First-principles data

HfO$_2$ (P4$_2$/nmc); DFT (r2SCAN); theoretical min. direct gap: 5.374 eV; vs measured: HfO2 (phase not stated): smallest direct gap = 5.9 eV
InSiTe$_3$ (P$\bar{3}$1m), under uniaxial strain of -2.4% in the [1$\bar{1}$00] direction; rVV10 (remark: doubtful: the gap is so narrow that the bands may be crossed or inverted); theoretical min. direct gap: 0.461 eV
chalcopyrite MgSiAs2 (I-42d), -3% biaxial strain in the (110) plane, other dimensions held; DFT (r2SCAN); theoretical min. direct gap: 1.313 eV; vs measured: unstrained MgSiAs2 (I-42d): band gap = 1.83 eV
FrLuTe$_2$ (P6$_3$/mmc); HISS; theoretical min. direct gap: 2.646 eV; directionally averaged hole effective mass (harmonic mean): 0.407 m0; Hill shear modulus: 18.16 GPa; Hill-averaged Young's modulus: 45.47 GPa; elastic constant C$_{11}$: 52.03 GPa; elastic constant C$_{12}$: 18.45 GPa